compound; space group; system; functional; remark; result; measured
C₃Si₇; Cm; -; GFN1-xTB (tight binding); -; mean atomic volume 15 Å³/atom; -
AuCdSb; P2₁3; -; PBEsol; -; near-Fermi-level density of states (DOS, window half-width ≈ 0.4 eV) 0.416 states/eV per atom; -
C₁₈H₂₄N₂O₄; P1̄; at 1 GPa; r²SCAN0; -; theoretical bandgap 2.4 eV; -
CuInBr₄; I4̄; -; AM05; -; frequency of the lowest Γ-point optical mode (negative values denote imaginary frequencies) 33.45 cm^-1; -
Sr₂GeO₂Te₂; C2/m; at 3 GPa; r2SCAN; -; hole conductivity effective mass (directional harmonic mean) 0.360 mₑ; -
Mg₂Sc₂Cu; I4/mmm; -; PET-OMat-S (machine-learned potential); -; mean atomic volume 21 Å³/atom; -
magnesium germanium diphosphide; I4̄2d; +2% biaxial strain in the (001) plane; PBEsol+D3; -; theoretical bandgap 1.0 eV; unstrained MgGeP2 (sphalerite, F-43m): band gap = 2.0 eV
Hf₄CdC₂As; P6̄m2; -; PBEsol; -; ΔE_f -0.8 eV atom⁻¹; -
Sc₃Ni₂Ag; P4/mmm; -; HSE06; -; near-Fermi-level density of states (DOS, window half-width ≈ 0.2 eV) 0.465 states/eV per atom; -
C₂₀H₁₆Br₂; P1̄; -1.5% biaxial strain in the (001) plane; r²SCAN+D3(BJ); -; mean atomic volume 10 Å³/atom; unstrained C20H16Br2 (P-1): volume = 10.60 Å³/atom (133 K, diffraction)
Na2O; Fd-3m; -; DD-r²SCANH; -; theoretical smallest valence-to-conduction band gap at the same k-point 4.878 eV; -
Ba₂CoAgN₂; Pmmm; -; PET-OMat-S (machine-learned potential); -; mean atomic volume 21 Å³/atom; -
PtB₂SiO₆; R3̄; -; AM05; -; near-Fermi-level density of states (DOS, window half-width ≈ 0.2 eV) 0.950 states/eV per atom; -
Ba₅Pt₂Sn; I4/mcm; -; PBEsol; -; bulk modulus K 30 GPa; -
Sc₃CoAg₂; P4/mmm; +2.25% biaxial strain in the (001) plane, other dimensions held; PBEsol; doubtful; energy relative to the unstrained structure 11.04 meV atom⁻¹; -
Ag₂HfSO₆; Fm3̄m; at 10 GPa; r²SCANh; -; theoretical bandgap 3.8 eV; -